[r2SCAN+rVV10] corundum-type V2O3 [R-3c]: net magnetization = 0.80 μB/atom
[r2SCAN meta-GGA] tetragonal SrO2 (strontium peroxide) [I4/mmm, no. 139]: unit cell dimension a = 3.538 angstrom, lattice parameter c = 6.674 angstrom, ρ_calc = 4.755 g/cm3, mean nearest-neighbour distance = 1.857 angstrom; vs measured: a = 3.567, c = 6.616 Å (tetragonal CaC2 type), density 4.78 g/cm³ (tetragonal, 298 K)
[DFT-LDA] γ''-iron mononitride, +1.5% biaxial strain in the (001) plane, other dimensions held: density of states within about 0.2 eV of the Fermi energy = 0.656 states/eV per atom, ⟨vF⟩ = 3.663 10⁵ m/s, E_strained − E_unstrained = 8.309 meV per atom, average of the two in-plane principal stresses (tension taken as positive) = 9.529 GPa
[DFT-LDA] ordered InTa0.5Nb0.5P2Br2, free-standing 2D crystal (remark: doubtful): ionization potential = 6.11 eV
[r2SCAN+D3(BJ)-ATM] delta-molybdenum mononitride [P6_3mc, no. 186], -3% uniaxial strain along [0001]: volume per atom = 9.9 A^3/atom; vs measured: unstrained MoN (P63mc): volume 10.01 Å³/atom (diffraction)
[rVV10] GeSiC2 [P-6m2]: volume per atom = 15.7 A^3/atom
[r2SCAN meta-GGA] rhombohedral InLi3O2 [R-3m, no. 166], at 7.5 GPa: computed minimum direct energy gap = 1.267 eV
[DFT (PBE)] In3GaP4 [Cm], -1.5% biaxial strain in the (001) plane: largest P–ligand distance in the first coordination shell = 2.590 angstrom, out-of-plane strain normal to (001) = 1.181 %
[DFT (PBEsol)] orthorhombic Ag3Cu2NiSb2 [Amm2, no. 38]: ΔHf = 0.08 eV/atom
[DFT (PBEsol)] cubic YP (yttrium phosphide) [Fm-3m, no. 225]: ρ_calc = 4.526 g/cm3, mean nearest-neighbour distance = 2.802 angstrom, unit cell dimension a = 5.603 angstrom, average distance from the P site to its 6 nearest neighbors = 2.802 angstrom; vs measured: density 4.32 g/cm³ (X-ray), a = 5.661 Å (X-ray diffraction)
[PET-OMat-S (machine-learned potential)] rock-salt yttrium monosulfide [Fm-3m, no. 225]: Hill shear modulus = 27.66 GPa, isotropic Young's modulus in the Voigt–Reuss–Hill (VRH) scheme = 75.44 GPa, elastic constant C11 = 216.4 GPa, elastic constant C12 = 30.32 GPa, elastic constant C44 = 8.33 GPa, isotropic Poisson ratio (VRH) = 0.364; vs measured: shear modulus 48.9 GPa (from the elastic constants, on a single crystal), Young's modulus 125.5 GPa (single crystal, isotropic average of ultrasonic single-crystal elastic constants), C11 250 GPa, C12 20 GPa, C44 30 GPa, Poisson's ratio 0.284 (NaCl type, polycrystal)
[GFN1-xTB (tight binding)] white tin (tin): volume per atom = 22.2 A^3/atom; vs measured: volume 27.06 Å³/atom (298 K, diffraction)
[DFT (PBEsol)] Hf3ZrO8 [I-42m], +2% uniaxial strain along [001]: unit cell dimension a = 5.025 angstrom, lattice parameter c = 10.49 angstrom, ρ_calc = 9.461 g/cm3, mean nearest-neighbour distance = 2.050 angstrom, min. Hf–1NN distance = 2.045 angstrom, largest Hf–ligand distance in the first coordination shell = 2.051 angstrom
[DFT (PBEsol)] orthorhombic GePb3C3Sn [Pmm2, no. 25], -2.25% uniaxial strain along [100]: volume per atom = 20.3 A^3/atom
[DFT (PBEsol)] monoclinic SnIn [C2/m, no. 12]: density of states within about 0.2 eV of the Fermi energy = 0.472 states/eV per atom, ⟨vF⟩ = 13.10 10⁵ m/s
[r2SCAN meta-GGA] SiGe [P2/c] (remark: doubtful: it includes the strain energy of another functional's geometry): ΔHf = 0.43 eV/atom